RuCl2F6 (R-3) by DFT-r2SCAN (remark: doubtful: the average over energy may be far from the value at the Fermi level itself, and can even change the other way) → average DOS within approximately ±0.2 eV of the Fermi level 0.636 states/eV per atom
TiO (P-62m), -0.75% biaxial strain in the (0001) plane by HSE03 → average DOS within approximately ±0.2 eV of the Fermi level 0.067 states/eV per atom
CoCuInSb (P2/m), +0.8% uniaxial strain along [010] by mBEEF → average DOS within approximately ±0.2 eV of the Fermi level 0.467 states/eV per atom
CsHfI3 (P6_3/mmc) by DFT-r2SCAN → average DOS within approximately ±0.2 eV of the Fermi level 0.520 states/eV per atom
Rb3RhO4 (I4/mmm), -1% uniaxial strain along [100] by v2-sregTM → average DOS within approximately ±0.2 eV of the Fermi level 0.332 states/eV per atom, spin polarization P close to the Fermi level 99.47 %, max. atomic spin moment m_s 0.912 μ_B
NbIr (P4/mmm), +2% uniaxial strain along [001], other dimensions held by MN12-L → average DOS within approximately ±0.2 eV of the Fermi level 0.821 states/eV per atom, average Fermi velocity 6.352 10⁵ m/s
L12 Mn3Ge (Pm-3m), +1.6% biaxial strain in the (111) plane, other dimensions held by WC → average DOS within approximately ±0.2 eV of the Fermi level 1.157 states/eV per atom, average Fermi velocity 1.381 10⁵ m/s, spin polarization P close to the Fermi level -58.22 %, max. atomic spin moment m_s 2.410 μ_B; vs experiment: unstrained Mn3Ge (Pm-3m): ordered moment 0.87 μB (powder, for Mn, saturation magnetisation per Mn)
CoPtAl6 (P-6m2) by SCAN → average DOS within approximately ±0.2 eV of the Fermi level 0.338 states/eV per atom
NaMnAs (P4/nmm) by rev-vdW-DF2 (remark: not the ground state) → average DOS within approximately ±0.2 eV of the Fermi level 0.607 states/eV per atom, spin polarization P close to the Fermi level 2.92 %, max. atomic spin moment m_s 1.744 μ_B; vs experiment: ordered moment 4.01 μB (for Mn, at 14 K, by neutron diffraction)
ordered In0.5Ga0.5P (Pmm2) by DFT-r2SCAN → average DOS within approximately ±0.2 eV of the Fermi level 0.352 states/eV per atom, average Fermi velocity 10.40 10⁵ m/s
V2IrNi2Si4 (P3m1) by DFT-r2SCAN → average DOS within approximately ±0.2 eV of the Fermi level 0.379 states/eV per atom, spin polarization P close to the Fermi level 22.01 %, max. atomic spin moment m_s 1.003 μ_B
CoPtPd2 (I-4m2) by WC → average DOS within approximately ±0.2 eV of the Fermi level 1.223 states/eV per atom, average Fermi velocity 2.893 10⁵ m/s, spin polarization P close to the Fermi level -46.11 %, max. atomic spin moment m_s 2.069 μ_B
Lu2BiO2 (I4/mmm), at 4 GPa by WC → average DOS within approximately ±0.2 eV of the Fermi level 0.109 states/eV per atom
TaPd3Si5 (Imm2), on the lattice of TaNi3Si5 by DFT-PBEsol → average DOS within approximately ±0.2 eV of the Fermi level 0.488 states/eV per atom
Pt2NiAl3 (P-4m2), at 16 GPa by WC → average DOS within approximately ±0.2 eV of the Fermi level 0.466 states/eV per atom
PdSi2 (C2/m) by DFT-PBEsol → average DOS within approximately ±0.2 eV of the Fermi level 0.261 states/eV per atom, shear modulus (VRH average) 56.05 GPa, polycrystalline Young's modulus (Hill) 148.6 GPa, Poisson's ratio (Voigt–Reuss–Hill average) 0.326, isotropic aggregate V_P 6.081 km s⁻¹, transverse elastic wave velocity in the polycrystal 3.093 km s⁻¹
Fe4PtNi (Cmmm), +0.8% biaxial strain in the (001) plane by DFT-r2SCAN → average DOS within approximately ±0.2 eV of the Fermi level 0.741 states/eV per atom, spin polarization P close to the Fermi level -60.73 %, max. atomic spin moment m_s 2.913 μ_B
TiVCSi (P-3m1), -2.4% uniaxial strain along [0001], other dimensions held by DFT-PBEsol → average DOS within approximately ±0.2 eV of the Fermi level 0.414 states/eV per atom, strain energy 7.813 meV/atom, uniaxial stress (tension positive) -9.268 GPa
AuSnSb (F-43m) by optB88-vdW (remark: doubtful) → average DOS within approximately ±0.2 eV of the Fermi level 0.373 states/eV per atom
CsCl-type PdAl by rMS-RPBEl → average DOS within approximately ±0.2 eV of the Fermi level 0.313 states/eV per atom, average Fermi velocity 10.58 10⁵ m/s
Ca2Pd3AgGa4 (P-4m2), +1% biaxial strain in the (001) plane, other dimensions held by DFT-r2SCAN → average DOS within approximately ±0.2 eV of the Fermi level 0.513 states/eV per atom, ⟨σ_∥⟩ (tension positive) 1.618 GPa
Hf4AgIn3 (I4/mmm), +2% biaxial strain in the (100) plane by optB88-vdW → average DOS within approximately ±0.2 eV of the Fermi level 0.792 states/eV per atom
Ti2NiPt (Pmm2), at 2 GPa by DFT-PBEsol → average DOS within approximately ±0.2 eV of the Fermi level 1.081 states/eV per atom, average Fermi velocity 2.846 10⁵ m/s
AuCd-type NbPt, +4.5% shear strain between [001] and [100] by DFT-r2SCAN → average DOS within approximately ±0.2 eV of the Fermi level 0.825 states/eV per atom, average Fermi velocity 4.072 10⁵ m/s, strain energy 10.84 meV/atom, tangential stress 4.733 GPa